Calculated properties

Compound; Symmetry; Case; Theory; Theoretical VBM–CBM gap [eV]; experimental value
AgAlMo2O8; P2, #3; -3% biaxial strain in the (001) plane; HSE06@PBE; 2.42; -
MgGeN2; R3m; +0.75% biaxial strain in the (0001) plane; PBE0@PBE; 2.04; MgGeN2 (Pna21): band gap 4.28 eV (film, optical transmittance)
Mg4As2S; P-6m2, #187; P-6m2 order with 50% unlike pairs; HSE06; 0.00; -
epsilon-indium(II) selenide; P-6m2, #187; +1.5% biaxial strain in the (0001) plane; HSE03; 0.60; unstrained InSe (P-6m2): band gap 1.31 eV (4 K, near-band-edge photoluminescence peak)
B1 yttrium monoselenide; -; at 1 GPa; SCAN; 0.00; YSe (Fm-3m) at ambient pressure: band gap 0 eV (a metal, no gap)
Hf3ZrO8; Pmm2; on the lattice of Hf3TiO8; LDA; 4.28; -
α-trizinc divanadate; -; +1.6% biaxial strain in the (100) plane; PBE; 2.68; unstrained Zn3V2O8 (Cmce): band gap 2.96 eV (powder, UV-vis absorption edge with integrating sphere)
Ta2N; P-3m1; -; RPBE; 0.00; Ta2N (phase not stated): band gap 0 eV (metallic, no gap)